Sr3Ru2FeO9 (Cmcm)
functional: PBE+U
highest spin magnetic moment among all atomic sites: 4.220 Bohr magnetons

C6H14O5 (C2), at 4.5 GPa
functional: HSE06+D3(BJ)
V/N: 7 A^3/atom
experiment: C6H14O5 (C2) at ambient pressure: volume 7.92 Å³/atom (296 K, diffraction)

spinel ZnGa₂O₄ (Fd-3m), +1.5% equibiaxial strain in (001), other strain components zero
functional: HSE06
computed Eg^dir: 4.299 eV
strain energy: 5.425 meV per atom
average in-plane normal stress (+ tensile, − compressive): 5.824 GPa

AlYCu2 (Fm-3m)
functional: WC
mean density of states in a window of roughly ±0.2 eV centred on EF: 0.378 states/eV per atom
average vF: 6.192 10⁵ m/s

alpha-MnSO₄
functional: r²SCAN
V/N: 12 A^3/atom
experiment: volume 12.09 Å³/atom (diffraction)

SrCaCuO₂F₂ (Cmcm), with the lattice vectors of SrPbCuO₂F₂
functional: r²SCAN
avg. NN distance rNN: 2.261 Å
avg. NN distance at the Ca site (8 neighbors): 2.555 Å

HfPd₉Ga₂ intermetallic (P4/mmm), with the lattice vectors of HfPd₉Sn₂
functional: PBEsol
C33: 172.3 GPa
C44: 69.94 GPa
Voigt-Reuss-Hill Poisson ratio ν_VRH: 0.334
polycrystalline longitudinal elastic wave velocity vl: 4.287 km s⁻¹
transverse sound velocity vt of the polycrystalline aggregate: 2.139 km s⁻¹
ΘD (elastic): 285.8 K

C16H6S6 (C2/c), at 2 GPa
functional: r²SCAN+D4
computed bandgap energy: 1.4 eV

CsIF6 (R-3m)
functional: HSE06
formation energy from the elements: -1.9 eV per atom

WCo4Ga3 (P4/mmm)
functional: PET-OMat-S (machine-learned potential)
C44: 125.8 GPa
Voigt-Reuss-Hill Poisson ratio ν_VRH: 0.303
polycrystalline longitudinal elastic wave velocity vl: 5.422 km s⁻¹
transverse sound velocity vt of the polycrystalline aggregate: 2.884 km s⁻¹
ΘD (elastic): 416.4 K

Ba₂TaGeO₆ (P4/mmm)
functional: r²SCAN
compression modulus: 128 GPa

RuIr8 (I4/mmm), -1.5% uniaxial strain along [100]
functional: MACE-MPA-0 (machine-learned potential)
V/N: 14 A^3/atom

Cu₂CrSiSe₄ (Pmn2₁), +3.6% (100) biaxial strain
functional: PBEsol
magnetic moment: 0.5 μ_B/atom

SbAlO₃ (R3m)
functional: HSE06
computed Eg^dir: 4.309 eV

sodium iron aluminum hydride NaFeAlH₆ (P312), -1.5% (0001) biaxial strain
functional: HSE06
out-of-plane strain normal to (0001): 0.933 %

HfAl2C2 (P3m1)
functional: PET-OMat-S (machine-learned potential)
remark: without LO-TO splitting
highest-frequency Γ mode without LO–TO splitting: 586 cm⁻¹